Simulation summary

We ran r2SCANh on HI₂K (P2₁/m, No. 11) and found that its volume is 39.5 Å³ per atom.
We ran r²SCAN on AlO₅ScTi (Pnma, No. 62) and found that its volume is 11.3 Å³ per atom.
When BrLi (Fm-3m) is measured, the volume is 20.81 Å³/atom (diffraction). We ran r²SCAN on BrLi (P6₃/mmc, No. 194) and found that its volume is 20.5 Å³ per atom.
When Ba₅Fe₄Ga₂O₂₁Si₃Sr (P2, No. 3) is calculated with r2SCAN+U, the volume is 15.5 Å³ per atom.